Calculated properties

We ran SCAN+rVV10 on ordered In$_{0.6}$Ga$_{0.4}$Sb (P4/mmm, No. 123) and found that its density of states within about 0.2 eV of the Fermi energy is 0.506 states/eV per atom. We ran r2SCAN+SOC on ZrFe2Ge (Fm-3m) and found that its hole effective mass (harmonic mean over directions) is 0.361 m_e. When Pb$_6$CdSnSe$_8$ (P2/m, No. 10) is calculated with DFT (PBEsol), the calculated electronic band gap is 0.00 eV. We ran DFT (PBEsol) on Sr$_8$Te$_3$SeH$_8$ (C2/m, No. 12) and found that its lattice parameter a is 11.53 Å, its length of lattice vector b is 11.53 Å, its c is 7.008 Å, its crystallographic density D$_x$ is 4.577 g/cc, its average nearest-neighbour interatomic distance is 2.629 Å and its conventional unit cell angle β is 114.2 °. We ran r2SCAN+rVV10 on TiMoReS$_6$ (P3m1, No. 156) (at 4 GPa) and found that its mean atomic volume is 17.0 Å³ per atom. When Nb$_2$Cu$_3$ (P4/nmm, No. 129) is calculated with PET-OMat-S (machine-learned potential), the E$_f$ is 0.07 eV atom⁻¹. When Pb4SeSTe2 (I-4) is calculated with r2SCAN meta-GGA, the E$_f$ is -0.35 eV atom⁻¹. When Zr$_2$IrCo$_3$ (R$\bar{3}$m, No. 166) is calculated with LDA (VWN), the calculated electronic band gap is 0.00 eV. We ran WC on YHfNi2 (P4/mmm) and found that its density of states within about 0.2 eV of the Fermi energy is 0.847 states/eV per atom and its mean Fermi velocity ⟨v$_F$⟩ is 3.744 10⁵ m/s. When AgInSb (I4mm, No. 107) is calculated with DFT (PBEsol), the density of states within about 0.2 eV of the Fermi energy is 0.419 states/eV per atom and the mean Fermi velocity ⟨v$_F$⟩ is 8.644 10⁵ m/s. We ran GFN1-xTB (tight binding) on Nb16CuPt (Cmmm) (+2.4% biaxial strain in the (010) plane) and found that its energy relative to the unstrained structure is 10.62 meV atom⁻¹ and its mean biaxial stress (tension positive) is 3.261 GPa. We ran SevenNet-l3i5+D3(BJ) (machine-learned potential) on CO$_2$-III (at 6 GPa) and found that its mean atomic volume is 9.5 Å³ per atom. As measured, CO2 (Pa-3) at ambient pressure has a volume of 14.82 Å³/atom (150 K, diffraction). We ran r2SCAN+rVV10 on MoS$_3$ (Pnma, No. 62) (+1.2% biaxial strain in the (001) plane) and found that its hole effective mass (harmonic mean over directions) is 1.127 m_e, its energy relative to the unstrained structure is 1.143 meV atom⁻¹ and its mean biaxial stress (tension positive) is 0.730 GPa. We ran DFT-LDA on ordered MoS$_{0.5}$Te$_{1.5}$ (P3m1, No. 156) (P3m1 order with 22% unlike pairs) and found that its mean atomic volume is 22.1 Å³ per atom. When NpRh$_2$Ge$_2$ (I4/mmm, No. 139) is calculated with TASK, the total magnetic moment per atom is 0.92 μ_B/atom. When Ta2TiO6 (C2/m) (C2/m order with 67% unlike pairs) is calculated with MACE-MPA-0 (machine-learned potential), the mean atomic volume is 11.7 Å³ per atom. We ran r2SCAN meta-GGA on AuBiCo6In4 (P3m1) and found that its crystallographic density D$_x$ is 9.876 g/cc, its average nearest-neighbour interatomic distance is 2.577 Å, its lattice parameter a is 4.302 Å, its c is 12.79 Å and its mean distance between the bismuth site and the 14 closest atoms is 3.436 Å. We ran r2SCAN meta-GGA on ErZr2Ga4 (I4/mmm) (remark: doubtful: it includes the strain energy of another functional's geometry) and found that its E$_f$ is -0.65 eV atom⁻¹. When FeCo2Pt4Ni (P2/m) (-0.5% biaxial strain in the (100) plane) is calculated with DFT (PBEsol), the total magnetic moment per atom is 1.07 μ_B/atom. When ordered Hf$_{0.5}$Zr$_{0.5}$OSe (Pmm2, No. 25) (at 10 GPa) is calculated with DFT (PBEsol), the calculated direct gap E$_g$,dir is 0.707 eV. When Pd$_5$In$_2$ (Cccm, No. 66) is calculated with PET-OMat-S (machine-learned potential), the E$_f$ is -0.44 eV atom⁻¹. When LaYO3 (Imma) is calculated with HSE06 hybrid DFT, the calculated direct gap E$_g$,dir is 5.242 eV. When Sr$_3$MoO$_6$ (C2/m, No. 12) is calculated with DFT-LDA, the E$_f$ is -3.18 eV atom⁻¹. We ran PET-OMAD-S (machine-learned potential) on CoPSe (P2$_1$/c, No. 14) and found that its mean atomic volume is 14.5 Å³ per atom.